Calculated properties

According to PBEsol, the (110) facet of SnSi2 (I4/mmm) (7.1 Å thin film) has a workfunction of 3.92 eV.

At the PBEsol level, the (100) surface of Co2ZrSi2 (I4/mmm) (3.7 Å film) shows a workfunction of 4.71 eV.

At the LDA level, the (100) facet of ordered Hf0.5Ti0.5GeSi (C2) (8.7 Å thin film) shows a workfunction of 4.17 eV.

At the LDA level, the (010) facet of ordered PtIn1.5Al0.5 (Cmmm) (18.8 Å thin film) shows a workfunction of 4.54 eV.

At the PBEsol level, a (110) film of IrAl (about 11 Å thick) shows a workfunction of 5.15 eV.

At the WC level, the (0001) facet of hexagonal close-packed yttrium (8.4 Å thin film) shows a workfunction of 3.36 eV. In experiments on Y (hcp, P63/mmc), the work function is 3.1 eV (polycrystal).

At the r2SCAN level, the (110) facet of MoW2 (Cmme) (6.4 Å thin film) shows a workfunction of 4.35 eV.

At the r2SCAN level, the (110) facet of rocksalt zirconium monocarbide (8.3 Å thin film) shows a workfunction of 3.48 eV. As measured, ZrC (Fm-3m) has a work function of 3.5 eV.

At the PBEsol level, the (11-20) facet of CuIr (P-6m2) (5.3 Å thin film) shows a workfunction of 5.14 eV.

At the r2SCAN level, the (110) facet of Hf2CN (P4/mmm) (4.6 Å thin film) shows a workfunction of 2.53 eV.

According to optB88-vdW, the (110) facet of BiPd2SrP (I4mm) (4.4 Å thin film) has a workfunction of 3.82 eV.

At the PBEsol level, the (110) facet of CoOsSb4 (P2/m) (5.6 Å thin film) shows a workfunction of 4.19 eV.

At the LDA level, a (001) thin film of NiHf (thickness ≈ 8 Å, Zr substituted for the outermost Hf) shows a workfunction of 4.19 eV.

At the PBE level, the (11-20) surface of Si2CGe (P3m1) (8.7 Å film) shows a workfunction of 4.33 eV.

At the LDA level, the (110) facet of CdCoIrSi (P4mm) (6.0 Å thin film) (remark: doubtful) shows a workfunction of 4.79 eV.

According to PBE, a (110) film of ScVSi4 (about 8 Å thick (on the ordered crystal's own axes), with La for the outermost Sc) (remark: doubtful: the cells may differ in a second way, such as a distortion that only some of them made, so their differences needn't come from the stated change) has a workfunction of 3.40 eV.